{"formula": "Cs₂SrSnGeS₄", "sg": "#8", "xc": "SevenNet-0 (machine-learned potential)", "mean atomic volume [A^3/atom]": 32.6}
{"formula": "V₃Cr₅", "sg": "#229", "xc": "RPA@PBEsol", "remark": "doubtful: it includes the strain energy of another functional's geometry", "formation enthalpy [eV per atom]": -0.05}
{"formula": "ScRh₄In₃", "sg": "#166", "case": "+2.25% shear strain between [1-100] and [0001]", "xc": "DFT-HSE06", "energy difference ΔE with respect to the unstrained lattice [meV per atom]": 1.826, "stress in shear [GPa]": 1.609}
{"formula": "FeCo₂S₄", "sg": "#12", "xc": "SevenNet-l3i5 (machine-learned potential)", "Voigt–Reuss–Hill shear modulus [GPa]": 36.79, "Hill-averaged Young's modulus [GPa]": 93.66, "Poisson's ratio ν_H in the Hill approximation": 0.273, "v_L (polycrystal) [km s⁻¹]": 4.776, "transverse acoustic velocity v_T in polycrystalline form [km s⁻¹]": 2.670, "elastic Debye temperature θ_D [K]": 368.2}
{"formula": "TiCo₄Al₃", "sg": "#139", "case": "at 3 GPa", "xc": "DFT-r2SCAN", "mean atomic volume [A^3/atom]": 11.5}
{"formula": "Ca₂Ni₃P", "sg": "#166", "xc": "DFT-HSE06", "density of electronic states g(E) within roughly 0.2 eV on either side of the Fermi level [states/eV per atom]": 0.389}
{"formula": "CdCN2", "sg": "P63/mmc", "expt.": "CdCN2 (R-3m): volume = 13.10 Å³/atom (diffraction)", "xc": "PET-OMat-S (machine-learned potential)", "mean atomic volume [A^3/atom]": 13.7}
{"formula": "PuIn2", "sg": "P6/mmm", "xc": "DFT-PBEsol", "remark": "not the ground state; doubtful", "density of electronic states g(E) within roughly 0.2 eV on either side of the Fermi level [states/eV per atom]": 2.517}
{"formula": "Sc₆C", "sg": "#162", "xc": "DFT-HSE06", "density of electronic states g(E) within roughly 0.2 eV on either side of the Fermi level [states/eV per atom]": 0.956}
{"formula": "Cd2Zn2SeTe3", "sg": "Fmm2", "case": "C2 order", "xc": "DFT-HSE06", "unit cell dimension a [Å]": 8.827, "b-axis length [Å]": 8.777, "c [Å]": 12.57, "crystallographic density D_x [g/cm³]": 5.576, "avg. NN distance r_NN [Å]": 2.613}
{"formula": "RuPtAgAl", "sg": "#216", "xc": "DFT-HSE06", "spin polarisation in the vicinity of the Fermi level [%]": -44.66, "largest on-site spin moment [Bohr magnetons]": 1.762}
{"formula": "Fe₅CoNi", "sg": "#8", "xc": "WC", "density of electronic states g(E) within roughly 0.2 eV on either side of the Fermi level [states/eV per atom]": 0.887, "spin polarisation in the vicinity of the Fermi level [%]": -55.66, "largest on-site spin moment [Bohr magnetons]": 2.638}
{"formula": "CdAl2O4", "sg": "R3m", "xc": "SevenNet-0 (machine-learned potential)", "remark": "without LO-TO splitting", "highest phonon wavenumber at q = 0 (without LO–TO splitting) [1/cm]": 785}
{"formula": "Zn2Si", "sg": "Fm-3m", "xc": "DFT-r2SCAN", "density of electronic states g(E) within roughly 0.2 eV on either side of the Fermi level [states/eV per atom]": 0.195, "avg. Fermi velocity v_F [10⁵ m/s]": 10.12}
{"formula": "YPd₅Al₄", "sg": "#123", "case": "+1.5% uniaxial strain along [100], other dimensions held", "xc": "DFT-r2SCAN", "remark": "doubtful: the k-mesh, or the interpolation on it, may be too coarse", "energy difference ΔE with respect to the unstrained lattice [meV per atom]": 2.072, "σ (uniaxial, tension positive) [GPa]": 2.832}
{"formula": "AgCu2Cl4", "sg": "P-42m", "case": "at 1 GPa", "xc": "PET-MAD-S 1.6 (machine-learned potential)", "mean atomic volume [A^3/atom]": 22.7}
{"formula": "Y₂Ga₄ScAlN₈", "sg": "#38", "xc": "DFT-HSE06", "theoretical band gap E_g [eV]": 2.67}
{"formula": "V₅W₃", "sg": "#123", "xc": "SevenNet-l3i5 (machine-learned potential)", "elastic stiffness c44 [GPa]": 31.08, "Poisson's ratio ν_H in the Hill approximation": 0.422, "v_L (polycrystal) [km s⁻¹]": 4.963, "transverse acoustic velocity v_T in polycrystalline form [km s⁻¹]": 1.823, "elastic Debye temperature θ_D [K]": 253.8}
{"formula": "Ga₂TeSe₄", "sg": "#87", "case": "+2% uniaxial strain along [001]", "xc": "DFT-PBEsol", "directionally averaged hole effective mass (harmonic mean) [m_e]": 1.071, "energy difference ΔE with respect to the unstrained lattice [meV per atom]": 2.279, "σ (uniaxial, tension positive) [GPa]": 1.583}
{"formula": "In₄PAsSb₂", "sg": "#39", "xc": "vdW-DF2", "remark": "doubtful: it includes the strain energy of another functional's geometry", "formation enthalpy [eV per atom]": -0.09}
{"formula": "ScTa₅", "sg": "#8", "case": "at 1 GPa", "xc": "OFR2", "density of electronic states g(E) within roughly 0.2 eV on either side of the Fermi level [states/eV per atom]": 1.027}
{"formula": "cesium hexafluororhenate(IV) (Cs₂ReF₆)", "sg": "#164", "case": "+0.75% biaxial strain in the (0001) plane", "xc": "DFT-HSE06", "theoretical band gap E_g [eV]": 4.24}
{"formula": "beta1-Cu₃Al", "case": "-1.5% biaxial strain in the (110) plane", "xc": "DFT-PBEsol", "mean atomic volume [A^3/atom]": 11.8}
{"formula": "HfMn2As2", "sg": "I4/mmm", "case": "on the lattice of HfMn2P2", "xc": "DFT (LDA)", "density of electronic states g(E) within roughly 0.2 eV on either side of the Fermi level [states/eV per atom]": 0.692}
{"formula": "MgFe₂B₂", "sg": "#139", "xc": "DFT (LDA)", "remark": "not the ground state", "formation enthalpy [eV per atom]": -0.27}
{"formula": "LaCrC₂", "sg": "#38", "case": "spins 120° spiral", "xc": "SOGGA", "mean atomic volume [A^3/atom]": 13.9}
{"formula": "PdNi", "sg": "#63", "case": "spins ferromagnetic", "xc": "DFT-r2SCAN", "unit cell dimension a [Å]": 2.653, "b-axis length [Å]": 9.718, "c [Å]": 4.028, "crystallographic density D_x [g/cm³]": 10.56, "avg. NN distance r_NN [Å]": 2.471}
{"formula": "Hf3Sn", "sg": "Pm-3n", "case": "on the lattice of Ta3Sn", "xc": "DFT-r2SCAN", "avg. NN distance r_NN [Å]": 2.725, "average Hf-site bond length (14 nearest neighbors) [Å]": 3.076}
{"formula": "UFeGa₅", "sg": "#123", "case": "+3% uniaxial strain along [110]", "xc": "DFT-r2SCAN", "remark": "doubtful: the run may have ended in a false, metastable or unconverged electronic or spin state", "density of electronic states g(E) within roughly 0.2 eV on either side of the Fermi level [states/eV per atom]": 0.786, "spin polarisation in the vicinity of the Fermi level [%]": -18.22, "largest on-site spin moment [Bohr magnetons]": 1.447}
{"formula": "CoRuAs₂", "sg": "#11", "case": "on the lattice of CoRuP2", "xc": "PBEsol+DMFT", "largest long-lived d-shell local moment in the paramagnetic state [Bohr magnetons]": 0.087, "largest instantaneous d-shell magnetic moment [Bohr magnetons]": 1.411, "QP mass enhancement": 1.173}
{"formula": "copper (Cu)", "sg": "#229", "xc": "DFT-HSE06", "density of electronic states g(E) within roughly 0.2 eV on either side of the Fermi level [states/eV per atom]": 0.245, "avg. Fermi velocity v_F [10⁵ m/s]": 14.03, "total energy with respect to the face-centered cubic phase [meV per atom]": 46.37}
{"formula": "Ca2Ir3Pb", "sg": "R-3m", "xc": "WC", "density of electronic states g(E) within roughly 0.2 eV on either side of the Fermi level [states/eV per atom]": 0.928}